Simulation summary

## InGa2Al2As5 (space group Cm), (010) surface, 4.1 Å film
r²SCAN results
electron affinity (EA): 3.6 eV

## Te-I(0001), 6.0 Å film
PBEsol+SOC results
electron affinity (EA): 5.4 eV
expt.: Te (hexagonal, P3121): electron affinity = 4.44 eV

## MoSeTe (space group P6₃mc), sheet, 2 layers
r2SCAN+rVV10 results
remark: doubtful
electron affinity (EA): 5.0 eV

## BN (space group P-6m2), sheet, 3 layers
PBE0@PBE results
electron affinity (EA): 0.5 eV
expt.: BN (cubic, F-43m): electron affinity = -0.3 eV

## ZnK₄As₂(11-20) (space group R-3m), 14.2 Å film
PBEsol+D3(BJ) results
electron affinity (EA): 1.9 eV

## Sn₂Pb₂SO₃, sheet
rSCAN results
electron affinity (EA): 2.5 eV

## Ga2AlP3 (space group P3m1), (11-20) surface, 3.9 Å film
HSE06@PBE results
electron affinity (EA): 3.4 eV

## ordered In₀.₅Ga₀.₅S (space group P6₃mc), sheet, 4 layers
r2SCAN+D3(BJ) results
remark: doubtful
electron affinity (EA): 5.5 eV

## SnSi₂Ge₃(100) (space group I-4m2), 8.1 Å film, hydrogen-capped
HSE06@PBE results
electron affinity (EA): 3.2 eV

## 2H-WTe₂, sheet, 3 layers
optB88-vdW results
electron affinity (EA): 3.7 eV

## CuPt-ordered Ga₀.₅Al₀.₅As(11-20), 8.0 Å film
revPBE results
electron affinity (EA): 3.9 eV

## ordered PbS₀.₅Se₀.₅(11-20) (space group R-3m), 8.5 Å film
PBE results
electron affinity (EA): 3.3 eV

## wolframite TaInO₄(010), 11.6 Å film
r²SCAN results
electron affinity (EA): 3.6 eV

## gamma-GaSe, sheet, 3 layers
LDA+SOC results
electron affinity (EA): 4.3 eV
expt.: GaSe (phase not stated): electron affinity = 3.35 eV

## HfSe₂, sheet
PBEsol results
electron affinity (EA): 5.0 eV

## ZrS₂(010) (space group P2₁/c), 12.7 Å film
PBEsol results
electron affinity (EA): 3.4 eV

## InCuPI(11-20) (space group R3m), 10.3 Å film
PBE results
electron affinity (EA): 3.9 eV

## Ta₂O₅(010) (space group Pmmn), 13.0 Å film
PBEsol results
electron affinity (EA): 4.8 eV
expt.: Ta2O5 (phase not stated): electron affinity = 3.3 eV

## GeBiSbTe4 (space group R3m), sheet, 1 layer
r2SCAN+rVV10 results
remark: doubtful
electron affinity (EA): 4.4 eV

## GeSi₂N₄(010) (space group P2₁/m), 4.5 Å film
LDA results
electron affinity (EA): 5.4 eV

## CdCl₂ (space group R-3m), sheet, 3 layers
HSE06@PBE results
electron affinity (EA): 4.0 eV

## H₂Al₂SO₃, sheet
PBE+D3(BJ) results
remark: doubtful
electron affinity (EA): 1.3 eV

## ordered Sc₀.₅Al₀.₅N(11-20) (space group R3m), 6.5 Å film
vdW-DF-cx results
electron affinity (EA): 2.0 eV

## Na₂SeO₄(010) (space group Fddd), 7.8 Å film
r²SCAN results
electron affinity (EA): 3.1 eV

## ordered Mo₀.₇₅W₀.₂₅SSe (space group R3m), sheet, 2 layers
PBE+D3(BJ) results
remark: doubtful
electron affinity (EA): 3.6 eV

## YLaO₃(11-20) (space group P3m1), 5.7 Å film
PBE results
electron affinity (EA): 1.4 eV

## SnSSe (space group Imma), (110) surface, 10.6 Å film
PBEsol results
electron affinity (EA): 5.3 eV

## CaFCl(11-20) (space group P6₃/mmc), 9.8 Å film
PBE+D3(BJ) results
electron affinity (EA): 0.9 eV

## InP(110), 4.2 Å film
PBEsol results
electron affinity (EA): 3.7 eV
expt.: electron affinity = 4.38 eV (single crystal, (110) face, photoelectric threshold minus gap)

## GaP(110), 5.8 Å film
HSE06@PBE results
electron affinity (EA): 4.8 eV
expt.: electron affinity = 3.74 eV ((110) face, photoemission ionisation energy less the band gap)

## BiSb(11-20) (space group R3m), 6.7 Å film
PBE results
electron affinity (EA): 4.1 eV

## rutile TiO2 (space group P42/mnm), (100) surface, 11.5 Å film
r²SCAN results
electron affinity (EA): 5.6 eV
expt.: TiO2 (rutile, P42/mnm): electron affinity = 4 eV (single crystal, vacuum-reduced n-type, derived using Au work function 4.9 eV, Au Schottky barrier height)